DFT results

| Crystal | Space group | Case | Functional | Remark | Result | observed |
|---|---|---|---|---|---|---|
| HfTaTiVSi8 | Cm | +1% uniaxial strain along [010] | PBEsol | - | cell volume per atom 14.4 Å³/atom | - |
| HFeSe2 | Pnnm | - | TPSS | - | magnetic moment per atom 0.22 μB per atom | - |
| As2AlB3N6 | P3m1 | - | PBEsol+D3(BJ) | - | calculated VBM–CBM gap 0.00 eV | - |
| SnGe2STe2 | Cm | ε_[010] = +2%, uniaxial | PBE | - | largest Sn–ligand distance in the first coordination shell 3.361 Å; strain averaged over the two transverse directions -0.619 % | - |
| NbPtS4 | P2/m | at 1 GPa | GFN1-xTB (tight binding) | - | cell volume per atom 16.0 Å³/atom | - |
| InScN2 | Pna21 | - | PBEsol | - | cell volume per atom 14.8 Å³/atom | - |
| MoSeTe | - | two-dimensional (2D) nanosheet, +3% in-plane biaxial strain | Stillinger-Weber (force field) | without LO-TO splitting | top zone-centre optical mode 380 cm^-1 | - |
| Y2CdSe4 | P-6m2 | at 1.5 GPa | PBEsol | - | cell volume per atom 31.1 Å³/atom | - |
| ZrGeO4 | I41/a | - | HSE06@PBE | - | calculated smallest direct gap 6.103 eV | - |
| VGe2Sb | R3m | under biaxial strain of -0.8% in the (0001) plane | PBEsol | - | cell parameter a 3.603 Å; c 20.23 Å; ρ 6.964 g/cm^3; nearest-neighbor distance averaged over all atoms 2.565 Å; shortest center-to-vertex distance in the Ge coordination polyhedron 2.513 Å; largest Ge–ligand distance in the first coordination shell 3.003 Å | - |
| Sn2C3Si3 | P3m1 | at 2 GPa | PBEsol | - | N(E) within ~0.2 eV of E_F 0.089 states/eV per atom | - |
| Na2Pd3Ni3Ge4 | P6/mmm | ε_[0001] = +0.5%, uniaxial | PBE | - | cell parameter a 5.547 Å; c 7.557 Å; ρ 6.860 g/cm^3; nearest-neighbor distance averaged over all atoms 2.570 Å; shortest center-to-vertex distance in the Ge coordination polyhedron 2.393 Å; largest Ge–ligand distance in the first coordination shell 2.563 Å | - |
| ZrFe6Ge6 | P6/mmm | - | LDA (VWN) | - | magnetic moment per atom 0.70 μB per atom | - |
| Li3In2Bi2 | C2/m | - | vdW-DF | - | N(E) within ~0.2 eV of E_F 0.342 states/eV per atom | - |
| TaNbP2 | Pc | Pc atomic arrangement with 38% mixed pairs | PBEsol | - | formation energy from the elements -1.07 eV/atom | - |
| TiIr3O8 | Cmmm | ε_[001] = +2%, uniaxial | PBEsol | - | largest Ti–ligand distance in the first coordination shell 1.972 Å; strain averaged over the two transverse directions -0.763 % | - |
| Al3Ga3As4Sb2 | Cm | - | PBE | - | cell parameter a 7.222 Å; b 12.51 Å; c 7.221 Å; ρ 4.501 g/cm^3; nearest-neighbor distance averaged over all atoms 2.514 Å; lattice parameter β (conventional cell) 109.5 degrees | - |
| rutile SnO2 | P42/mnm | +1% biaxial strain in the (001) plane | MACE-MPA-0 (machine-learned potential) | - | strain-induced change in total energy 2.015 meV/atom; mean in-plane normal stress in the tension-positive convention 2.545 GPa | - |
| Cs2SiF6 | Fm-3m | - | SCAN | - | cell volume per atom 19.4 Å³/atom | volume = 19.52 Å³/atom (diffraction) |
| Bi2As2SeTe5 | - | two-dimensional (2D) nanosheet, keeping the Bi2Sb2SeTe5 lattice | LDA | doubtful | CBM depth below vacuum 4.80 eV | - |
| Ca3Ga | Fm-3m | - | PBEsol | - | frequency of the lowest Γ-point optical mode (negative values denote imaginary frequencies) 78.17 cm^-1 | - |
| Sr2MnO3Cl | P4/nmm | spins ferromagnetic | PBEsol | - | cell parameter a 3.862 Å; c 14.40 Å; ρ 4.851 g/cm^3; nearest-neighbor distance averaged over all atoms 2.247 Å | Sr2MnO3Cl (P4/nmm): a = 3.842, c = 14.737 Å (diffraction) |
| SnGe2TiO8 | Cmm2 | - | PBEsol | - | formation energy from the elements -2.08 eV/atom | - |
| 1T-TiSe2 | P-3m1 | - | PBE+D3(BJ) | - | elastic modulus C13 18.30 GPa; elastic modulus C33 60.99 GPa; elastic modulus C44 22.47 GPa | C33 = 39 GPa, C44 = 14.3 GPa (trigonal, single crystal, inelastic neutron scattering) |